Calculations on rhombohedral Na₃Ag₃Sb₂ (R3̄m) (+2% strain applied along the [0001] axis) with MACE-MPA-0 (machine-learned potential) yield an average volume per atom of 27 Å³ per atom.
Calculations on monoclinic LuWO₄ (P2/c) (at 20 gigapascals) with PET-OMAD-S (machine-learned potential) yield an average volume per atom of 11 Å³ per atom.
With OFR2, we obtain for Ti2SiC (P63/mmc) an average volume per atom of 13 Å³ per atom.
Calculations on tetragonal KCl₂ (I4/mmm) with rev-vdW-DF2 yield an average volume per atom of 31 Å³ per atom.
Calculations on monoclinic HgZn₃Se₂Te₂ (Cm) with DFT-PBEsol yield an average volume per atom of 27 Å³ per atom.
With rVV10, we obtain for tetragonal plumbic chloride (PbCl₄) (I4̄2m) an average volume per atom of 30 Å³ per atom. In experiments on PbCl4 (C2/c), the volume is 30.40 Å³/atom (150 K, diffraction).
With r²SCAN-L, we obtain for tetragonal ZrAuAl₅ (P4/mmm) an average volume per atom of 18 Å³ per atom.
Calculations on tetragonal AlB₄N₅ (I4̄m2) (at 2.5 gigapascals) with TM yield an average volume per atom of 7 Å³ per atom.
With DFT-HSE06, we obtain for trigonal Cd₅HgSe₄Te₂ (P3m1) an average volume per atom of 31 Å³ per atom.
Calculations on tetragonal AgNi₂VS₄ (P4̄2m) (-1.2% strain applied along the [110] axis) with DFT-HSE06 yield an average volume per atom of 22 Å³ per atom.
With SevenNet-l3i5 (machine-learned potential), we obtain for tetragonal LiZn₂GaS₄ (I4̄2m) an average volume per atom of 20 Å³ per atom.
With PET-OMat-S (machine-learned potential), we obtain for HfTi2C2N (P3m1) an average volume per atom of 11 Å³ per atom.
Calculations on Sn2SiGe5 (Cm) (+1% biaxial strain in the (001) plane) with DFT-PBEsol yield an average volume per atom of 25 Å³ per atom.
With DFT-HSE06, we obtain for cubic Mn₃ZnC (Pm3̄m) (+1.2% equibiaxial strain in (110)) an average volume per atom of 14 Å³ per atom.
With DFT-PBEsol, we obtain for tetragonal In₄NPSbAs (I4̄) an average volume per atom of 25 Å³ per atom.
Calculations on monoclinic HfTeSe (C2/m) (+1.5% equibiaxial strain in (100)) with rVV10 yield an average volume per atom of 29 Å³ per atom.
Calculations on monoclinic ZrZnGa (C2/m) with BEEF-vdW yield an average volume per atom of 18 Å³ per atom.
With PET-OMAD-S (machine-learned potential), we obtain for BeHgZnSe3 (Imm2) an average volume per atom of 22 Å³ per atom.
With r²SCAN+rVV10, we obtain for Mg3Zn2Cu (Cmmm) an average volume per atom of 16 Å³ per atom.
With DFT (LDA), we obtain for trigonal MnBiSbO₆ (P312) (remark: doubtful) an average volume per atom of 12 Å³ per atom.
With PBEsol+D3(BJ), we obtain for orthorhombic BaSrCa₂O₄ (Cmmm) an average volume per atom of 16 Å³ per atom.
With SevenNet-0 (machine-learned potential), we obtain for monoclinic Sr₂Ag₂Se₃ (C2/m) an average volume per atom of 26 Å³ per atom.
Calculations on Rb2SCl4IBr (I4mm) with r²SCAN+D3(BJ)-ATM+SOC yield an average volume per atom of 30 Å³ per atom.
Calculations on monoclinic B₅P₂AsBi₂ (C2) (at 5 gigapascals) with DFT-r2SCAN yield an average volume per atom of 15 Å³ per atom.